DFT results

At the DFT-PBEsol level, trigonal W<sub>2</sub>V<sub>4</sub>C<sub>5</sub>Si (space group No. 156) shows a ΔE<sub>f</sub> of -0.21 eV/atom.

According to MACE-MPA-0 (machine-learned potential), tetragonal HfScCu (space group No. 129) has an average volume per atom of 19.4 Å^3/atom.

At the DFT (r2SCAN) level, cubic Na<sub>4</sub>Ba<sub>3</sub>SrAs<sub>4</sub> (space group No. 215) shows a ρ of 3.626 g/cm3, an average nearest-neighbor distance of 3.188 angstrom, a lattice parameter along the a axis of 7.418 angstrom, a mean bond length at the Sr site for 4-fold coordination of 3.140 angstrom and a mean bond length at the Ba site for 4-fold coordination of 3.236 angstrom.

According to MS-PBEl, tetragonal ZnSnBi<sub>2</sub> (space group No. 122) (+1.5% [001] uniaxial strain) has an electronic DOS in a window of about ±0.2 eV centered on the Fermi energy of 0.108 states/eV per atom.

At the DFT-PBEsol level, orthorhombic Ti<sub>2</sub>C (space group No. 58) (using the Sc<sub>2</sub>C cell parameters) shows an electron-phonon interaction constant lambda of 0.532 and an electron mean free path (EMFP) at 300 K of 2.228 nm.

According to DFT (r2SCAN), orthorhombic BaLuCuSe<sub>3</sub> (space group No. 63) has an average volume per atom of 25.2 Å^3/atom.

According to SCAN+rVV10, Sc4AsSb2Bi (space group P2/m) has a ΔE<sub>f</sub> of -1.09 eV/atom.

According to DFT-PBEsol, Al2Se5 (space group I4/m) (-1% biaxial strain in the (001) plane) has an average volume per atom of 23.2 Å^3/atom.

At the B3LYP level, orthorhombic In<sub>2</sub>AlP<sub>3</sub> (space group No. 44) shows a calculated minimum direct band gap of 2.426 eV.

According to GFN1-xTB (tight binding), W4S3Se5 (space group P3m1) (remark: doubtful: it relaxed to a cell whose proportions differ from the given one's by over 8%) has a calculated minimum direct band gap of 0.764 eV.

At the DFT (r2SCAN) level, orthorhombic Ga<sub>3</sub>AlPAs<sub>3</sub> (space group No. 25) (+0.75% [010] uniaxial strain) shows a strain energy of 0.488 meV per atom and a uniaxial stress (+ tensile, − compressive) of 0.937 GPa.

At the DFT-PBEsol level, orthorhombic PtCu<sub>3</sub> (space group No. 65) shows an average volume per atom of 12.4 Å^3/atom.

According to r²SCAN+D4, monoclinic K<sub>4</sub>SeS<sub>5</sub> (space group No. 8) (remark: doubtful) has a reciprocal of the direction-averaged inverse hole effective mass of 2.418 mₑ.

At the DFT-PBEsol level, EuGe2-type BaSi<sub>2</sub> (shear strain of +1.8% between the [0001] and [1-100] directions) shows a ρ(300 K) of 26.9 μΩ·cm.

According to LAK, MnP-type IrSi (remark: doubtful: it includes the strain energy of another functional's geometry) has a ΔE<sub>f</sub> of -0.70 eV/atom. Experiment gives it a formation enthalpy of -133.89 kJ/mol, or -0.69383 eV/atom.

According to DFT (r2SCAN), tetragonal Mg<sub>4</sub>GeSe<sub>5</sub> (space group No. 87) has a reciprocal of the direction-averaged inverse hole effective mass of 0.211 mₑ.

According to hybrid DFT (HSE06), Tl2CdZnF6 (space group P4/mmm) has a calculated minimum direct band gap of 5.195 eV and a reciprocal of the direction-averaged inverse hole effective mass of 1.704 mₑ.

According to LMBJ, rhombohedral Mg<sub>3</sub>Zn<sub>4</sub>S<sub>5</sub>Se<sub>2</sub> (space group No. 160) has an electron effective mass m* of 0.29 mₑ.

According to hybrid DFT (HSE06), Sr2Bi3 (space group Immm) (on the lattice of Ba2Bi3) has a calculated band gap E<sub>g</sub> of 0.00 eV.

According to hybrid DFT (HSE06), HfFeIrIn (space group F-43m) (+1.2% biaxial strain in the (110) plane) has a strain energy of 5.788 meV per atom and an average in-plane stress (σ<sub>xx</sub> + σ<sub>yy</sub>)/2 (tensile > 0) of 4.716 GPa.

According to DFT (LDA), hexagonal ZrCuSn (space group No. 194) (remark: doubtful: it includes the strain energy of another functional's geometry) has a ΔE<sub>f</sub> of -0.43 eV/atom.

At the DFT-PBEsol level, cubic RbPN<sub>2</sub> (space group No. 227) shows a softest optical mode frequency at q = 0 (negative if unstable) of -115.6 cm⁻¹, a ⟨ε<sub>∞</sub>⟩ of 4.570, an orientationally averaged refractive index in the long-wavelength limit of 2.138 and an extraordinary minus ordinary refractive index of 0.000.

At the DFT-PBEsol level, orthorhombic Ti<sub>2</sub>Rh<sub>2</sub>Co<sub>3</sub>Ni (space group No. 69) shows a longitudinal acoustic velocity (polycrystalline average) of 6.660 km s⁻¹, a shear sound speed (polycrystalline) of 3.709 km s⁻¹ and a Debye temperature from elastic constants of 537.3 K.

According to DFT (r2SCAN), tetragonal Sn<sub>2</sub>PbSi<sub>5</sub> (space group No. 111) (-2.25% [001] uniaxial strain) has a strain energy of 3.278 meV per atom and a uniaxial stress (+ tensile, − compressive) of -1.748 GPa.

According to DFT-PBEsol, trigonal ScIn<sub>2</sub>N<sub>3</sub> (space group No. 156) ((0001) biaxial strain, ε<sub>∥</sub> = +2%, ε<sub>⊥</sub> = 0) has a strain energy of 11.96 meV per atom and an average in-plane stress (σ<sub>xx</sub> + σ<sub>yy</sub>)/2 (tensile > 0) of 6.189 GPa.

At the SCAN+rVV10 level, ZrFePt2 (space group C2/m) shows an electronic DOS in a window of about ±0.4 eV centered on the Fermi energy of 0.447 states/eV per atom, a DOS spin polarization near E<sub>F</sub> of -48.94 % and a max. atomic spin moment m<sub>s</sub> of 2.733 μ_B.

At the GLLB-SC level, tetragonal AuF (space group No. 141) shows an electron effective mass m* of 1.77 mₑ.

At the DFT-PBEsol level, CuCo3MnZr (space group R3m, #160) shows a ρ of 8.615 g/cm3, an average nearest-neighbor distance of 2.459 angstrom, a lattice parameter along the a axis of 4.756 angstrom, a c-axis length of 11.41 angstrom, a mean bond length at the Co site for 6-fold coordination of 2.367 angstrom and a mean bond length at the Mn site for 6-fold coordination of 2.346 angstrom.

At the hybrid DFT (HSE06) level, monoclinic Ca<sub>2</sub>FeN<sub>2</sub> (space group No. 12) (remark: not the ground state; doubtful) shows an average volume per atom of 15.7 Å^3/atom.

According to DFT-PBEsol, hcp Co (shear strain of +1.5% between the [1-100] and [0001] directions) has an electronic DOS in a window of about ±0.2 eV centered on the Fermi energy of 0.847 states/eV per atom, an average band velocity magnitude at E<sub>F</sub> of 3.463 10⁵ m/s, a DOS spin polarization near E<sub>F</sub> of -61.92 %, a max. atomic spin moment m<sub>s</sub> of 1.632 μ_B, a strain energy of 0.850 meV per atom and a shearing stress of 1.714 GPa. In the lab, unstrained Co (P63/mmc) shows an ordered moment of 1.71 μB (powder, for Co).

According to r²SCAN+rVV10, monoclinic Sr<sub>2</sub>Ni<sub>2</sub>In<sub>5</sub>Sn (space group No. 5) has a ΔE<sub>f</sub> of -0.42 eV/atom.

At the hybrid DFT (HSE06) level, rhombohedral Zr<sub>3</sub>TaC<sub>2</sub>N<sub>2</sub> (space group No. 166) shows a softest optical mode frequency at q = 0 (negative if unstable) of 116.2 cm⁻¹.